Within PBE+D3(BJ), a 2D sheet of WMoO4 (space group Cm) (1-layer) is found to have an ionization energy of 6.51 eV.
A 2D sheet of MoSe2 was studied in r2SCAN meta-GGA, where its ionization energy equals 5.57 eV.
A 2D sheet of BiTeCl (space group P63mc) (3 layers thick) was studied in HSEsol (remark: doubtful), where its ionization energy equals 7.45 eV.
The (10-10) surface of Al6SbP2As3 (space group P31m) (12.0 Å film) was studied in PW91, where its ionization energy equals 5.43 eV.
The (11-20) surface of rhombohedral GeSe (space group R3m) (15.7 Å film) was studied in DFT (PBEsol), where its ionization energy equals 4.79 eV. Measurements on GeSe (orthorhombic layered, Pnma) find an ionisation energy of 5.48 eV (XPS).
Within vdW-DF-cx, a (11-20) slab of CdHgS2 (space group P3m1) (4.1 Å thick) is found to have an ionization energy of 5.94 eV.
Within DFT (PBE), a (010) slab of Ga3Al2P4As (space group Cm) (5.8 Å thick) is found to have an ionization energy of 5.34 eV.
A (11-20) slab of AuAlTe2 (space group P3m1) (6.6 Å thick) was studied in DFT (PBEsol), where its ionization energy equals 5.16 eV.
A 2D sheet of 2H-WTe2 (1-layer) was studied in vdW-DF2, where its ionization energy equals 5.02 eV.
A 2D sheet of In2AlGaSe4 was studied in DFT (PBE) (remark: doubtful), where its ionization energy equals 5.87 eV.
Within DFT (PBE), a (11-20) slab of ScNbCo2Sb2 (space group R3m) (8.3 Å thick) is found to have an ionization energy of 4.07 eV.
Within HSE06@PBE, a (110) slab of zincblende ZnS (space group F-43m) (15.4 Å thick) is found to have an ionization energy of 6.87 eV. In experiments on the (110) surface of ZnS (F-43m), the ionisation energy is 7.5 eV ((110) face, photoemission).
A (11-20) slab of CsCd4P3 (space group R-3m) (4.3 Å thick) was studied in DFT (PBEsol), where its ionization energy equals 3.37 eV.
Within HSEsol, a (100) slab of Al2PAs (space group Pmn21) (3.9 Å thick) is found to have an ionization energy of 6.36 eV.
Within r2SCAN meta-GGA, the (110) surface of zinc-blende SiGe (space group F-43m) (15.9 Å film, hydrogen-capped) is found to have an ionization energy of 4.61 eV.
Within revPBE, a (010) slab of BiSb3SeTe5 (space group Cm) (4.3 Å thick) is found to have an ionization energy of 4.90 eV.